Calculated properties

| Compound | Symmetry | Case | Functional | Remark | Result | expt. |
|---|---|---|---|---|---|---|
| BaCu2O2 | I41/amd | -4.5% biaxial strain in the (100) plane | PW91 | - | average electron effective mass 0.33 mₑ | - |
| ordered Mg0.5Zn0.5O | #38 | - | DFT (LDA) | doubtful: it includes the strain energy of another functional's geometry | formation energy -2.41 eV/atom | - |
| VTiO3 | #161 | +1% equibiaxial strain in (10-10) | DFT (r2SCAN) | - | max. atomic spin moment m_s 2.138 Bohr magnetons; strain-induced change in total energy 1.903 meV per atom; mean biaxial stress (tension positive) 3.178 GPa | - |
| ZnAgZrC2 | #119 | under 3 GPa | DFT (r2SCAN) | - | N(E) within ~0.2 eV of E_F 0.403 states/eV per atom | - |
| Hg5SSe2Te2 | #44 | lattice parameters set to Cd5SSe2Te2 values | DFT (r2SCAN) | - | average nearest-neighbor distance ⟨d_NN⟩ 2.678 angstrom; avg. NN distance at the Hg site (4 neighbors) 2.710 angstrom | - |
| TeMo3O12 | #6 | - | rVV10 | - | mass density 4.913 g/cm^3; average nearest-neighbor distance ⟨d_NN⟩ 1.812 angstrom; lattice constant a 3.887 angstrom; lattice parameter b 3.762 angstrom; lattice constant c 14.04 angstrom; conventional unit-cell parameter β 90.61 ° | - |
| Ca6PBiCl6 | #123 | - | PET-OMAD-S (machine-learned potential) | - | cell volume per atom 27.6 Å³ per atom | - |
| PHF2 | #19 | under 1.5 GPa | r2SCAN+D3(BJ) | - | maximum first-shell bond length around hydrogen 1.403 angstrom; relative volume change -8.264 % | - |
| fcc Rh | - | - | DFT (PBE) | - | calculated energy gap 0.00 eV | band gap 0 eV (a metal, no gap) |
| SnZnO3 | #155 | - | RPBE | - | average electron effective mass 0.20 mₑ | - |
| WNbS3Se | #156 | +2% equibiaxial strain in (0001) | DFT (LDA) | - | calculated energy gap 0.00 eV | - |
| Ag3LiI4 | #12 | - | GFN1-xTB (tight binding) | without LO-TO splitting | highest Γ-point phonon frequency 248 cm-1 | - |